{"compound": "AlY2P3", "space_group": "P-6m2, hexagonal", "method": "DFT (PBE)", "density of states within about 0.2 eV of the Fermi energy [states/eV per atom]": 0.194}
{"compound": "TiSnS3Se", "space_group": "P3m1", "method": "PBE+D3(BJ)", "unit-cell parameter a [Å]": 3.558, "lattice parameter c [Å]": 11.57, "crystal density [g/cm^3]": 4.473, "mean nearest-neighbor separation [Å]": 2.517, "d_min(Se–first shell) [Å]": 2.591, "longest Se bond length in the first coordination shell [Å]": 2.591}
{"compound": "HfSiO4", "space_group": "F-43m, cubic", "method": "DFT (LDA)", "remark": "without LO-TO splitting", "highest optical phonon frequency at Γ [1/cm]": 1089, "observed": "HfSiO4 (I41/amd): highest zone-centre phonon = 1018 cm⁻¹ (Raman spectroscopy)"}
{"compound": "TiO2", "space_group": "P3121", "system": "on the lattice of SnO2", "method": "hybrid DFT (HSE06)", "theoretical direct gap Eg,dir [eV]": 5.312, "observed": "unstrained TiO2 (anatase, I41/amd): smallest direct gap = 3.98 eV (experiment quoted from earlier work)"}
{"compound": "In2Sc2YN5", "space_group": "R-3m, rhombohedral", "system": "+1% axial strain in the [1-100] direction", "method": "DFT (PBEsol)", "remark": "doubtful", "electron band mass [m_e]": 0.56}
{"compound": "MgZnO2", "space_group": "P4/mmm", "system": "-2.4% uniaxial strain along [110]", "method": "GW (G0W0@PBE)", "theoretical bandgap [eV]": 2.93, "observed": "Mg0.5Zn0.5O (alloy): band gap = 4.5 eV (film)"}
{"compound": "Mg2CaAs2", "space_group": "P-3m1, trigonal", "method": "PET-OMAD-S (machine-learned potential)", "volume per atom [Å3/atom]": 22.9, "observed": "volume = 23.26 Å³/atom (diffraction)"}
{"compound": "ZrBi2PbO6", "space_group": "R3, rhombohedral", "system": "R3-ordered, unlike-pair fraction 40%", "method": "hybrid DFT (HSE06)", "remark": "doubtful: it includes the strain energy of another functional's geometry", "total energy with respect to the R3 configuration with 100% unlike-atom pairs [meV per atom]": -18.45}
{"compound": "Pb3SiS", "space_group": "P3m1, trigonal", "system": "P = 2 GPa", "method": "DFT (PBEsol)", "density of states within about 0.2 eV of the Fermi energy [states/eV per atom]": 0.532}
{"compound": "NiFeN", "space_group": "P4/mmm, tetragonal", "system": "(001) biaxial strain, ε∥ = +1.5%, ε⊥ = 0", "method": "DFT (PBE)", "density of states within about 0.2 eV of the Fermi energy [states/eV per atom]": 0.779, "Fermi-surface average of vF [10⁵ m/s]": 2.550, "spin polarization ratio near the Fermi energy [%]": -11.82, "largest on-site spin moment [Bohr magnetons]": 2.353, "strain energy [meV per atom]": 5.403, "mean biaxial stress (tension positive) [GPa]": 6.656}
{"compound": "Ti2ZrHfSe8", "space_group": "Pmm2, orthorhombic", "method": "DFT (r2SCAN)", "remark": "doubtful: it includes the strain energy of another functional's geometry", "heat of formation [eV atom⁻¹]": -0.98}
{"compound": "ordered Hg0.5Zn0.5Se", "space_group": "R3m, rhombohedral", "method": "PBE+D3(BJ)", "remark": "doubtful", "elastic stiffness constant C44 [GPa]": 16.01, "Poisson's ratio νH in the Hill approximation": 0.355, "polycrystalline longitudinal sound velocity [km/s]": 3.396, "aggregate shear-wave velocity VS [km/s]": 1.609, "Debye temperature (elastic) [K]": 181.6}
{"compound": "ordered Ga0.5Al0.5N", "space_group": "R-3m, rhombohedral", "method": "DFT (LDA)", "volume per atom [Å3/atom]": 8.7}
{"compound": "ordered NiGe0.25Si0.75", "space_group": "Pm, monoclinic", "method": "GFN1-xTB (tight binding)", "remark": "doubtful: it relaxed to a cell whose proportions differ from the given one's by over 8%", "volume per atom [Å3/atom]": 13.8}
{"compound": "ReVS3Se", "space_group": "P3m1, trigonal", "system": "constrained to the WReS3Se lattice", "method": "DFT (LDA)", "density of states within about 0.2 eV of the Fermi energy [states/eV per atom]": 0.904, "spin polarization ratio near the Fermi energy [%]": -5.95, "largest on-site spin moment [Bohr magnetons]": 0.362}
{"compound": "C14 Laves phase Ru2Zr", "system": "P = 4.5 GPa", "method": "SevenNet-l3i5 (machine-learned potential)", "volume per atom [Å3/atom]": 16.4, "observed": "Ru2Zr (P63/mmc) at ambient pressure: volume = 16.23 Å³/atom (diffraction)"}